| compound | space group | case | theory | remark | net magnetic moment [μB/atom] | lab value |
|---|---|---|---|---|---|---|
| PbO-type ferrous telluride | - | - | r2SCAN+D4 | in its own antiferromagnetic order | 0.00 | - |
| CuSO₄·5H₂O | P1̄ | - | RPBE | it relaxed far from the starting structure | 0.05 | - |
| Sr₃Cr₂O₈ | R3̄m | - | BLYP | - | 0.15 | Sr3Cr2O8 (monoclinic, orbitally ordered, C2/c): saturation moment per atom 0.1515 μB (single crystal, in a saturating field, 1.5 K, pulsed high-field magnetisation) |
| gadolinium hexaboride | Pm3̄m | - | B3LYP | in its own antiferromagnetic order | 0.00 | - |
| monoclinic potassium ytterbium double tungstate | - | - | vdW-DF2 | in its own antiferromagnetic order | 0.00 | - |
| K₂Mn(SO₄)₂·2H₂O | P1̄ | - | r2SCANh | in its own antiferromagnetic order | 0.00 | - |
| 9R-barium ruthenium trioxide | R3̄m | - | vdW-DF-cx | - | 0.00 | BaRuO3 (3C cubic perovskite, Pm-3m): saturation moment per atom 0.16 μB |
| rock-salt samarium(II) telluride | Fm3̄m | valence configuration includes 4f | HSE | - | 3.00 | - |
| Heusler Mn2VAl | Fm-3m | - | revPBE+D3 | - | 0.50 | saturation moment per atom 0.475 μB (4.2 K, magnetisation) |
| CeCo₃B₂ | P6/mmm | - | HSEsol | - | 0.04 | - |
| Ba2Cu3O4Cl2 | I4/mmm | - | HSE06+D3 | - | 0.09 | - |
| manganese metagermanate | Pbca | - | revPBE | in its own antiferromagnetic order | 0.00 | - |
| NaCl-type ytterbium(III) phosphide | - | - | revTPSS | in its own antiferromagnetic order | 0.00 | - |
| dicalcium ferrite | Pnma | - | DFT-LDA | in its own antiferromagnetic order | 0.00 | - |
| CsCl-type HfRu | - | - | BLYP | - | 0.00 | - |
| tenorite (copper monoxide) | - | - | revPBE+D3 | - | 0.00 | - |
| L21 Pd₂TiIn | - | - | r2SCAN+D4 | - | 0.00 | - |
| Th₃Si₂ | P4/mbm | - | r2SCAN+D4 | - | 0.00 | - |
| BaV₆O₁₁ | P6₃/mmc | - | r2SCAN0 | - | 0.56 | - |
| MgNi₃C | Pm3̄m | - | r2SCAN0 | - | 0.18 | - |
| vanadyl molybdate | P4/n | - | PBE+U | in its own antiferromagnetic order | 0.00 | - |
| rubidium tetrachlorocuprate(II) | Cmce | - | HSE06+D3 | - | 0.14 | - |
| Ni2In-type MnPtGa | - | - | RPBE | in its own antiferromagnetic order | 0.00 | saturation moment per atom 0.8767 μB (Ni2In type, powder, 4 K, VSM magnetometry) |
| hcp elemental erbium | - | - | DFT-LDA | 4f moments left out | 0.00 | saturation moment per atom 9.1 μB (low-temperature saturation magnetization) |
| EuGa₂Se₄ | Fddd | - | r2SCAN0 | - | 0.00 | - |
| schreibersite (triiron phosphide) | - | - | PBE+D3 | - | 1.34 | saturation moment per atom 1.38 μB |
| EuIn₂As₂ | P6₃/mmc | - | r²SCAN | - | 1.40 | saturation moment per atom 1.4 μB (hexagonal, single crystal, in a saturating field, 5 K, SQUID magnetisation) |
| L10 platinum manganese | - | - | B3LYP | in its own antiferromagnetic order | 0.00 | - |
| Pd₂HfIn | Fm3̄m | - | r2SCAN+D3 | - | 0.00 | - |
| ErFeO3 | Pnma | - | r²SCAN | in its own antiferromagnetic order; 4f moments left out | 0.00 | - |
| NaYbS₂ | R3̄m | - | PBE0 | in its own antiferromagnetic order | 0.00 | saturation moment per atom 0.4 μB (in a saturating field, in the basal plane, high-field magnetization) |
| NaYbP2S6 | P-1 | - | revPBE | - | 0.10 | - |